Calculated properties

Task: estimate the PET-MAD-S 1.6+D3(BJ) (machine-learned potential) result for wurtzite AlSb (space group P6_3mc) (-0.75% biaxial strain in the (10-10) plane).
Answer: V/N 28.8 Å^3/atom
When unstrained AlSb (F-43m) is measured, the volume is 28.86 Å³/atom (diffraction).

Q: What does PBE+D3(BJ) give for BiNbC2 (space group P3m1)?
A: The V/N is 17.0 Å^3/atom.

Q: What does SevenNet-l3i5 (machine-learned potential) give for bcc Cs (+1.5% biaxial strain in the (111) plane) (remark: doubtful: the result may have an error that comes from the set-up or the analysis)?
A: The V/N is 110.0 Å^3/atom.
When unstrained Cs (Im-3m) is measured, the volume is 111.66 Å³/atom (78 K, diffraction).

Q: What does rigid-ion Morse (force field) give for kyanite (Al2SiO5) (at 3 GPa)?
A: The V/N is 9.0 Å^3/atom.
Experiment gives Al2SiO5 (P-1) at ambient pressure a volume of 9.17 Å³/atom (diffraction).

Task: estimate the SevenNet-0 (machine-learned potential) result for B1 HfN (-1% uniaxial strain along [001]).
Answer: V/N 11.6 Å^3/atom
As measured, unstrained HfN (Fm-3m) has a volume of 11.53 Å³/atom (diffraction).

Task: estimate the PET-MAD-S 1.6 (machine-learned potential) result for Ge1 P8 Si4 Sn1 (space group Pm).
Answer: V/N 22.2 Å^3/atom

Task: estimate the GFN1-xTB (tight binding) result for Ga1 In1 P2 (space group Pmn2_1) (-0.75% biaxial strain in the (001) plane).
Answer: V/N 23.9 Å^3/atom

Q: What does PET-OMat-S (machine-learned potential) give for cubic perovskite SrCoO3 (+0.5% biaxial strain in the (001) plane)?
A: The V/N is 11.6 Å^3/atom.
Experimentally, unstrained SrCoO3 (Pm-3m) has a volume of 11.23 Å³/atom (diffraction).